Relaxed structures from a DFT study of Br on F's site in AlF3 (R-3c)

They can include metastable forms and reference structures, such as a clean host or a free molecule. Learned potentials proposed many of the starting structures, and made any amorphous part.

A periodic cell (Al16BrF47, charge +3, net moment 1 μB), relaxed in HSE06 with forces of up to 0.11 eV/Å left:
64
Lattice="-4.884 -8.4593 0 -9.768 0 0 -4.884 -2.8198 -8.323" pbc="T T T"
Al -14.628 -11.225 -8.321
F -11.088 -8.207 -7.376
F -11.518 -5.781 -7.399
F -14.172 -9.863 -7.299
F -16.011 -8.104 -7.341
F -8.698 -7.509 -7.263
F -6.992 -5.647 -7.34
F -13.54 -3.973 -7.33
F -8.749 -3.835 -7.298
F -6.215 -3.258 -7.267
F -13.525 -7.385 -7.21
F -11.193 -3.164 -7.193
F -9.239 -10.143 -6.82
Al -12.024 -4.498 -6.424
Al -14.63 -8.491 -6.299
Al -7.376 -4.262 -6.274
Al -9.793 -8.291 -6.167
F -15.769 -9.597 -5.294
F -13.226 -5.328 -5.35
F -5.939 -4.779 -5.261
F -13.298 -8.856 -5.168
F -15.118 -7.189 -5.172
F -10.236 -6.907 -5.23
F -8.413 -5.242 -5.233
F -7.579 -2.818 -5.201
Br -4.337 -2.819 -5.201
F -10.822 -9.317 -5.14
F -8.341 -8.768 -5.052
F -10.884 -4.499 -5.108
Al -14.677 -5.804 -4.234
Al -12.26 -9.835 -4.128
Al -9.746 -5.606 -4.103
Al -7.14 -9.6 -3.978
F -4.356 -3.955 -3.581
F -8.642 -6.712 -3.191
F -11.192 -2.474 -3.21
F -11.876 -8.45 -3.061
F -13.582 -6.588 -3.139
F -11.128 -5.993 -3.061
F -9.287 -4.234 -3.102
F -6.215 -2.379 -3.136
F -8.749 -1.804 -3.104
F -3.771 -1.665 -3.072
F -6.634 -8.316 -3.003
F -6.206 -5.89 -3.026
Al -12.188 -7.024 -2.05
Al -9.744 -2.873 -2.081
Al -7.297 -6.971 -2.024
Al -4.918 -2.712 -1.973
F -5.904 -3.96 -1.208
F -8.331 -8.121 -1.098
F -10.801 -3.886 -1.092
F -3.5 -3.232 -1.103
F -10.232 -1.438 -1.118
F -13.268 -8.046 -0.975
F -10.802 -7.392 -0.988
F -12.645 -5.638 -1.039
F -7.839 -5.639 -1.039
F -8.331 -3.156 -0.98
F -5.348 -1.38 -0.961
F -5.903 -7.317 -0.872
Al -7.297 -4.306 -0.055
Al -9.803 -0.106 -0.107
Al -12.188 -4.253 -0.028

A periodic cell (Al16BrF47, charge +2), relaxed in HSE06 with forces of up to 0.19 eV/Å left:
64
Lattice="-4.884 -8.4593 0 -9.768 0 0 -4.884 -2.8198 -8.323" pbc="T T T"
Al -14.65 -11.24 -8.295
F -13.521 -4.09 -7.54
F -11.051 -8.195 -7.403
F -11.554 -5.774 -7.384
F -14.218 -9.88 -7.258
F -16.005 -8.093 -7.348
F -8.685 -7.499 -7.253
F -6.96 -5.645 -7.324
F -8.717 -3.829 -7.308
F -13.52 -7.435 -7.217
F -6.174 -3.254 -7.236
F -11.212 -3.182 -7.18
F -9.091 -10.132 -6.839
Al -12.143 -4.485 -6.424
Al -14.656 -8.491 -6.265
Al -7.347 -4.252 -6.258
Al -9.775 -8.318 -6.159
F -13.261 -5.475 -5.4
F -15.842 -9.556 -5.285
F -8.445 -5.238 -5.265
F -10.858 -9.341 -5.209
F -15.143 -7.171 -5.163
F -10.265 -6.922 -5.237
F -5.976 -4.756 -5.194
F -7.618 -2.819 -5.201
Br -4.063 -2.826 -5.209
F -13.331 -8.863 -5.136
F -10.954 -4.536 -5.119
F -8.38 -8.615 -4.997
Al -14.658 -5.773 -4.239
Al -12.231 -9.845 -4.144
Al -9.773 -5.605 -4.137
Al -7.259 -9.612 -3.978
F -4.216 -3.964 -3.549
F -8.639 -6.662 -3.182
F -11.21 -2.456 -3.226
F -6.174 -2.381 -3.167
F -11.846 -8.45 -3.08
F -13.572 -6.597 -3.145
F -11.124 -6 -3.054
F -9.33 -4.218 -3.144
F -8.717 -1.809 -3.093
F -6.669 -8.323 -3.018
F -6.171 -5.902 -3.001
F -3.75 -1.549 -2.86
Al -12.189 -7.03 -2.058
Al -9.766 -2.86 -2.109
Al -7.287 -6.98 -2.023
Al -4.887 -2.683 -1.988
F -5.902 -3.925 -1.219
F -10.265 -1.428 -1.154
F -8.354 -8.076 -1.064
F -10.818 -3.876 -1.106
F -3.512 -3.237 -1.053
F -13.279 -8.043 -1.023
F -10.817 -7.404 -0.977
F -12.636 -5.64 -1.037
F -7.807 -5.639 -1.038
F -8.356 -3.202 -1.014
F -5.9 -7.354 -0.861
F -5.376 -1.393 -0.928
Al -7.286 -4.297 -0.056
Al -9.773 -0.142 -0.096
Al -12.188 -4.247 -0.021
